Calculated properties

| Crystal | Symmetry | Case | Theory | Remark | Result | lab value |
|---|---|---|---|---|---|---|
| Si6CSn5 | Cm | -1.2% strain applied along the [100] axis | PBE | - | longest distance from Sn to its first shell of neighbours 3.279 Å; mean transverse strain 0.329 % | - |
| InGaN2 | P63mc | - | GW (G₀W₀@PBE) | - | calculated smallest direct gap 0.832 eV | In0.5Ga0.5N (alloy, wurtzite, P63mc): band gap = 1.75 eV (film, 295 K, optical absorption) |
| ordered HfGe0.5Si0.5O4 | Pm | +1.5% shear deformation between [001] and [010] | PET-OMat-S (machine-learned potential) | - | energy relative to the unstrained cell 0.887 meV/atom; shear stress 1.760 GPa | - |
| Pb2HfTiO6 | Pmm2 | - | HSE06 | - | calculated smallest direct gap 3.722 eV | - |
| ZrPtSi2 | Pmn21 | - | PET-OMAD-S (machine-learned potential) | - | volume 15.4 Å³ per atom | - |
| TaNb3As2P2 | Cm | +1% biaxial strain in the (001) plane | r2SCAN | - | longest distance from Ta to its first shell of neighbours 2.615 Å; strain normal to the (001) plane -0.834 % | - |
| siderite (iron carbonate) | - | -0.8% equibiaxial strain in (0001) | PBE | - | net magnetic moment 0.80 μB per atom | - |
| Ta3VO10 | Pm | +2% equibiaxial strain in (001) | PBE | - | longest distance from V to its first shell of neighbours 1.761 Å; strain normal to the (001) plane -1.597 % | - |
| Mn6RuPtN2 | P4/mmm | +2% equibiaxial strain in (110) | PBE | doubtful | volume 12.0 Å³ per atom | - |
| InGaAs2 | P3m1 | - | PET-OMat-S (machine-learned potential) | - | shear modulus (Hill average) 28.73 GPa; Young's modulus (Hill average) 72.20 GPa; elastic constant C11 88.74 GPa; elastic constant C12 34.94 GPa; elastic constant C13 21.40 GPa; elastic constant C33 112.2 GPa | - |
| AlInN2 | P-4m2 | - | PW91 | - | calculated smallest direct gap 1.033 eV | Al0.5In0.5N (alloy, wurtzite, P63mc): optical gap = 2.56 eV (film, sputtered on sapphire, degenerate n-type 10^20-10^21 cm-3, Burstein-Moss shifted) |
| ordered Mg0.5Cd0.5S | R-3m | ε = -2.4% along [11-20], all other strain components zero | PBE | - | lowest optical phonon at the zone centre (negative if imaginary) 109.6 cm⁻¹; mean electronic relative permittivity 6.857; long-wavelength refractive index (mean over directions) 2.619 | - |
| Ge5HfN8 | Pm | - | HSE06@PBE | - | calculated smallest direct gap 2.892 eV | - |
| PbSnSTe | Amm2 | - | rev-vdW-DF2 | - | volume 29.4 Å³ per atom | - |
| Ce2SbBi | R-3m | - | PET-OMat-S (machine-learned potential) | - | volume 35.1 Å³ per atom | - |
| CsCrP2Se7 | C2 | P = 2 GPa | PBE | - | calculated band gap 0.63 eV | - |